Simulation summary

tetragonal intermetallic Ti2PtAl (I4/mmm, no. 139) was studied in GGA-PBEsol, where its V/N equals 15 Å^3/atom.

half-Heusler ScNiSb (7.5 GPa) was studied in GGA-PBEsol, where its V/N equals 17 Å^3/atom.

antiperovskite MgCNi3 (biaxial ε∥ = +2%, (001) plane) was studied in GGA-PBEsol, where its V/N equals 11 Å^3/atom.

Within LDA, tetragonal InBN2 (P-4m2, no. 115) is found to have a V/N of 10 Å^3/atom.

Within EAM (force field), B2 NiAl (Pm-3m) (at 5 GPa) is found to have a V/N of 11 Å^3/atom. As measured, NiAl (Pm-3m) at ambient pressure has a volume of 11.96 Å³/atom (diffraction).

trigonal calcium cadmium phosphide CaCd2P2 (P-3m1, no. 164) (biaxial ε∥ = -1.2%, (0001) plane) was studied in PET-OMAD-S (machine-learned potential), where its V/N equals 21 Å^3/atom. In experiments on unstrained CaCd2P2 (P-3m1), the volume is 22.28 Å³/atom (diffraction).

Within WC, antifluorite rubidium selenide (Fm-3m, no. 225) is found to have a V/N of 42 Å^3/atom. Measurements on Rb2Se (Fm-3m) find a volume of 42.97 Å³/atom (diffraction).

antifluorite sodium sulfide was studied in GGA-PBEsol, where its V/N equals 23 Å^3/atom. Measurements on it find a volume of 23.39 Å³/atom (diffraction).

Within PET-OMAD-S (machine-learned potential), orthorhombic PbSi3O8 (Immm, no. 71) is found to have a V/N of 9 Å^3/atom.

Within GGA-PBEsol, rock-salt HfN (Fm-3m) (at 10 GPa) is found to have a V/N of 11 Å^3/atom. In experiments on HfN (Fm-3m) at ambient pressure, the volume is 11.53 Å³/atom (diffraction).

orthorhombic intermetallic WMoIrPt (Pmm2, no. 25) was studied in rVV10, where its V/N equals 16 Å^3/atom.

trigonal indium aluminum nitride In2AlN3 (P-3m1, no. 164) was studied in GGA-PBEsol, where its V/N equals 11 Å^3/atom.